According to PBEsol, lithium fluoride (P4_2/mnm, No. 136) (compare: structure) has an Eg (PBEsol) of 7.47 eV. Measurements on LiF (Fm-3m) find a band gap of 14.2 eV (single crystal, direct).

According to PBEsol, CsCl-type silver bromide (compare: structure) has an Eg (PBEsol) of 0.00 eV. When AgBr (Fm-3m) is measured, the band gap is 2.5 eV (powder, UV-vis diffuse reflectance).

At the PBEsol level, Li6Ba2Au (P4mm, No. 99) (compare: mixture) shows an Eg (PBEsol) of 0.00 eV.

According to PBEsol, silver perrhenate (P3_121, No. 152) (compare: structure) has an Eg (PBEsol) of 2.97 eV.

According to PBEsol, NbPdZn2 (Fm-3m, No. 225) (compare: mixture) has an Eg (PBEsol) of 0.00 eV.